First-principles data

## MnH2O2 (P-3m1), on the lattice of MgH2O2
r2SCAN+rVV10 results
net magnetic moment: 1.00 μB/atom

## trigonal CeOTe (P3m1, #156), +1.6% biaxial strain in the (11-20) plane, other dimensions held
DFT-PBE results
net magnetic moment: 0.02 μB/atom

## orthorhombic Co$_{2}$Mn$_{2}$N (Cmmm, #65)
DFT-PBEsol results
net magnetic moment: 1.33 μB/atom

## dhcp cobalt metal
PW91 results
net magnetic moment: 1.64 μB/atom
experimental value: Co (phase not stated): saturation moment per atom 1.72 μB (saturation, low temperature)

## monoclinic Na2CoF4 (P21/c)
DFT (r2SCAN) results
net magnetic moment: 0.43 μB/atom

## FeAg3 (Pm-3m)
DFT (LDA) results
remark: not the ground state
net magnetic moment: 0.73 μB/atom

## Be12V (I4/mmm), +1% biaxial strain in the (001) plane
revTPSS results
net magnetic moment: 0.04 μB/atom

## cubic NiCoRuTi (F$\bar{4}$3m, #216)
DFT (r2SCAN) results
net magnetic moment: 0.70 μB/atom

## Sr2TiMnO6 (P4/mmm), +3% shear strain between [110] and [001]
DFT-PBE results
remark: not the ground state
net magnetic moment: 0.30 μB/atom

## Ru2CoSn (Pm-3m)
DFT-PBEsol results
net magnetic moment: 0.70 μB/atom

## D022 VPd3 (I4/mmm), -1.2% biaxial strain in the (001) plane
revPBE results
net magnetic moment: 0.17 μB/atom

## Fe$_{2}$PCl, 2D slab, -1% uniaxial strain along a shortest lattice vector
DFT-PBE results
net magnetic moment: 1.29 μB/atom

## orthorhombic dilithium cuprate (Li$_{2}$CuO$_{2}$) (Immm, #71)
rSCAN results
net magnetic moment: 0.20 μB/atom
experimental value: saturation moment per atom 0.198 μB (single crystal, in a saturating field, 1.45 K, pulsed-field magnetization to 60 T)

## orthorhombic Sn$_{2}$Eu$_{4}$Si$_{3}$Ge (Amm2, #38)
PBE+U results
net magnetic moment: 0.00 μB/atom

## orthorhombic Ni$_{8}$CoFe$_{2}$Mn (Pmm2, #25)
WC results
net magnetic moment: 1.31 μB/atom

## triclinic Hf$_{2}$NiTlF$_{11}$ (P$\bar{1}$, #2)
PBE+U results
net magnetic moment: 0.13 μB/atom

## WVZr$_{2}$Se$_{8}$, 2D slab
DFT-PBE results
remark: not the ground state; doubtful
net magnetic moment: 0.16 μB/atom

## monoclinic VNaO$_{2}$ (C2/m, #12)
DFT (LDA) results
net magnetic moment: 0.00 μB/atom

## monoclinic Mn$_{2}$K$_{2}$O$_{3}$ (P2$_{1}$/c, #14)
DFT-PBE results
net magnetic moment: 1.43 μB/atom

## hexagonal manganese monoantimonide (MnSb) (P6$_{3}$/mmc, #194)
DFT-PBEsol results
net magnetic moment: 1.42 μB/atom
experimental value: saturation moment per atom 1.76 μB (NiAs type)

## tetragonal Pd$_{3}$Co$_{4}$Fe$_{7}$ (P4/mmm, #123), on the lattice of Fe7Co4Ni3
DFT (r2SCAN) results
net magnetic moment: 2.08 μB/atom

## orthorhombic Ti$_{2}$WHfO$_{8}$ (C222, #21), +1% biaxial strain in the (001) plane
revPBE results
net magnetic moment: 0.15 μB/atom

## monoclinic Ni$_{5}$Fe$_{2}$Li$_{5}$O$_{12}$ (C2, #5)
PBE+U results
net magnetic moment: 0.71 μB/atom

## Mn5Ni3O12 (Im-3)
DFT (r2SCAN) results
net magnetic moment: 0.05 μB/atom

## Nb2WMoO8 (C2/m)
DFT-PBE results
net magnetic moment: 0.07 μB/atom

## orthorhombic RhMnLiO$_{4}$ (Imma, #74), -1% uniaxial strain along [100]
DFT (r2SCAN) results
net magnetic moment: 0.43 μB/atom

## hexagonal NiRh$_{2}$Fe (P$\bar{6}$m2, #187), on the lattice of FeCo2Ni
DFT-PBE results
net magnetic moment: 0.41 μB/atom

## monoclinic MnCdS$_{2}$ (Cm, #8)
DFT-PBE results
net magnetic moment: 0.00 μB/atom

## CuInSn2O6 (Pmm2), +2.4% uniaxial strain along [001]
HSE03 results
net magnetic moment: 0.01 μB/atom

## CoBC (P-6m2)
DFT-PBEsol results
net magnetic moment: 0.55 μB/atom

## monoclinic Al$_{2}$CuTi$_{3}$ (P2/m, #10), +2% biaxial strain in the (001) plane
DFT-PBE results
net magnetic moment: 0.06 μB/atom

## hexagonal VPtSi (P6$_{3}$/mmc, #194)
DFT-PBEsol results
net magnetic moment: 0.13 μB/atom